B3LYP predicts that Al<sub>7</sub>P<sub>3</sub>As<sub>2</sub>Sb<sub>2</sub> [R3m] has a calculated direct band gap of 1.730 eV. r²SCAN predicts that ZnSn<sub>2</sub>PbS<sub>4</sub> [Cm] has an a of 15.50 Å, a unit cell dimension b of 3.971 Å, a unit-cell edge length c of 6.900 Å, a ρ of 5.160 g/cm3, a mean nearest-neighbour distance of 2.483 Å and an angle β between the conventional lattice vectors a and c of 104.7 °. optB88-vdW predicts that Ni<sub>2</sub>B [I4/mcm] (biaxially strained by +1% in the (001) plane) has an electronic DOS in a window of about ±0.2 eV centered on the Fermi energy of 0.637 states/eV per atom. TPSS gives Ni3In [Pm-3m] a calculated band gap of 0.0 eV. As measured, Ni3In (P63/mmc) has a band gap of 0 eV (a metal, no gap). DD-PBE0 predicts that RuLiF<sub>6</sub> [R-3] has a calculated band gap of 6.5 eV. MACE-MPA-0 (machine-learned potential) gives rutile GeO<sub>2</sub> [P4<sub>2</sub>/mnm] (+3% [001]/[100] shear strain) a lowest zone-centre optic mode frequency (negative when imaginary) of 158.9 cm^-1. GGA-PBEsol predicts that Ag<sub>2</sub>KSbCl<sub>6</sub> [R-3] has a volume of 30 Å³/atom. HSE gives ScTiCuGa [P4mm] a Debye characteristic temperature from elastic data of 378.9 K. r2SCAN50 gives ordered Sn<sub>0.25</sub>Ge<sub>0.75</sub>S<sub>2</sub> [P-4] a calculated direct band gap of 5.961 eV. WC predicts that PdRbCsCl<sub>4</sub> [Pmmm] (remark: without LO-TO splitting) has a highest phonon wavenumber at q = 0 (without LO–TO splitting) of 327 cm^-1. PET-OMat-S (machine-learned potential) gives ScSe<sub>2</sub> [C2/m] a highest zone-center phonon frequency of the computed cell of 250.9 cm^-1. GGA-PBEsol predicts that ScCsTe<sub>2</sub> [R3m] has a volume of 35 Å³/atom. PET-MAD-S 1.6 (machine-learned potential) gives beta-Mg<sub>2</sub>Si (biaxially strained by +2% in the (001) plane) a volume of 22 Å³/atom. Experiment gives unstrained Mg2Si (Fm-3m) a volume of 21.34 Å³/atom (diffraction). HSE gives ZrCu<sub>2</sub>P<sub>2</sub> [P-3m1] (+1.5% [0001] uniaxial strain) (remark: without LO-TO splitting) a highest phonon wavenumber at q = 0 (without LO–TO splitting) of 337 cm^-1. GGA-PBEsol gives K<sub>2</sub>GeH<sub>6</sub> [Fm-3m] a direction-averaged hole mass m<sub>h</sub> (harmonic mean) of 0.788 m_0, a Hill-averaged shear modulus G<sub>H</sub> of 11.57 GPa, an isotropic Young's modulus in the Voigt–Reuss–Hill (VRH) scheme of 28.98 GPa, an elastic tensor component C<sub>11</sub> of 32.84 GPa and an elastic tensor component C<sub>12</sub> of 12.87 GPa. PET-MAD-S 1.6 (machine-learned potential) gives In5Al2As4P3 [R3m] a lowest zone-centre optic mode frequency (negative when imaginary) of 28.73 cm^-1. GGA-PBEsol predicts that ordered Ge<sub>0.6875</sub>Si<sub>0.3125</sub> [P3m1] has a formation energy per atom of 0.0 eV atom⁻¹. r²SCAN predicts that InGa3Al4Sb8 [R3m] has a calculated band gap of 0.5 eV. GGA-PBEsol gives Cd<sub>4</sub>PdSr [F-43m] a lowest zone-centre optic mode frequency (negative when imaginary) of 22.30 cm^-1. rSCAN gives AsPTe<sub>3</sub> [P2/m] (remark: doubtful: it includes the strain energy of another functional's geometry) a mixing enthalpy with respect to R-3m As<sub>2</sub>Te<sub>3</sub> and R-3m P<sub>2</sub>Te<sub>3</sub> of 6.484 meV/atom. HISS gives InAgMg<sub>2</sub>S<sub>4</sub> [I-42m] a calculated direct band gap of 3.326 eV. PET-OMat-S (machine-learned potential) gives Zn<sub>4</sub>MoZr [F-43m] (biaxially strained by +1% in the (111) plane) a strain energy of 2.240 meV/atom and an average in-plane stress (σ<sub>xx</sub> + σ<sub>yy</sub>)/2 (tensile > 0) of 2.268 GPa. GGA-PBEsol predicts that ZnHg<sub>2</sub>MgSe<sub>4</sub> [R3m] (remark: without LO-TO splitting) has a highest phonon wavenumber at q = 0 (without LO–TO splitting) of 289 cm^-1. r²SCAN predicts that CsInTe2 [I-4m2] has a formation energy per atom of -0.9 eV atom⁻¹. LDA gives CdCa<sub>3</sub>O<sub>4</sub> [Pmmm] a formation energy per atom of -3.1 eV atom⁻¹. SevenNet-0 (machine-learned potential) predicts that Cu<sub>3</sub>V [P4/mmm] has a volume of 12 Å³/atom. GGA-PBEsol gives CdNa<sub>3</sub>F<sub>6</sub> [R3] a formation energy per atom of -2.3 eV atom⁻¹. GGA-PBEsol predicts that VRuHfN<sub>3</sub> [Imm2] (lattice parameters set to HfTiVN<sub>3</sub> values) has a mean nearest-neighbour distance of 2.062 Å and a mean distance d<sub>avg</sub> of the 6 nearest atoms from the Ru site of 2.172 Å. BEEF-vdW predicts that ZrBa<sub>2</sub>Li<sub>2</sub>Se<sub>5</sub> [C2/m] has a formation energy per atom of -1.7 eV atom⁻¹. MS1 gives Ba2AgCu [P4/mmm] (remark: doubtful) a Fermi velocity averaged over the Fermi surface of 4.013 10⁵ m/s. GGA-PBEsol gives ScHf4 [I4/m] a bulk modulus B of 96 GPa. PET-OMAD-S (machine-learned potential) predicts that In<sub>2</sub>Cu<sub>3</sub> [C2/m] (remark: doubtful: it relaxed to a cell whose proportions differ from the given one's by over 8%) has a volume of 16 Å³/atom.